Simulation summary

When CuNb3O8 (P21/c) is measured, the band gap is 1.3 eV (300 K). CuNb3O8 (P2_1/c, No. 14) was studied in r2SCAN0, where its calculated band-gap energy equals 2.90 eV. In the lab, Zr5Pb3 (P63/mcm) shows a = 8.529, c = 5.864 Å (D8_8). Zr5Pb3 (P6_3/mcm, No. 193) was studied in LDA, where its cell parameter a equals 8.482 angstrom and its unit-cell edge length c equals 5.746 angstrom. K2PdSe10 (Pbam) (on the r2SCAN+rVV10 structure) was studied in G₀W₀@HSE06, where its calculated smallest direct band-gap energy E_g,dir equals 2.05 eV. Experimentally, KClO4 (Pnma) has a volume of 14.80 Å³/atom (120 K, diffraction). Within r2SCANh, orthorhombic KClO4 is found to have an atomic volume of 14.9 Å^3/atom. When LaAl2 (Fd-3m) is measured, the formation enthalpy is -36 kcal/mol, or -0.52 eV/atom (298 K). cubic Laves phase LaAl2 was studied in LAK, where its ΔH_f equals -0.51 eV atom⁻¹. In the lab, WSe2 (P63/mmc) shows a formation enthalpy of -185.3 kJ/mol (298 K). Within optB86b-vdW, 2H-WSe2 is found to have a ΔH_f of -0.55 eV atom⁻¹. Experimentally, Ni2P (P-62m) has a = 5.85, c = 3.37 Å (Fe2P type). Within GGA-PBE, Ni2P (P-62m, No. 189) is found to have a cell parameter a of 5.874 angstrom and a unit-cell edge length c of 3.374 angstrom. ZnAl2O4 spinel (Fd-3m, No. 227) (at the r2SCAN geometry) was studied in G₀W₀@r2SCAN, where its calculated band-gap energy equals 7.24 eV. In the lab, ErSi2 (P6/mmm) shows a = 3.78 Å (hexagonal). AlB2-type ErSi2 was studied in revTPSS, where its cell parameter a equals 4.054 angstrom and its unit-cell edge length c equals 3.811 angstrom. CsGdZnTe3 (Cmcm, No. 63) was studied in r2SCANh, where its spin magnetic moment of Gd equals 7.05 Bohr magnetons. Within GGA-PBE, Heusler Co2FeSi is found to have an atomic volume of 11.1 Å^3/atom. Experiment gives Fe2P (P-62m) a = 5.868, c = 3.457 Å (powder X-ray diffraction). Within AM05, hexagonal Fe2P is found to have a cell parameter a of 5.641 angstrom and a unit-cell edge length c of 3.421 angstrom.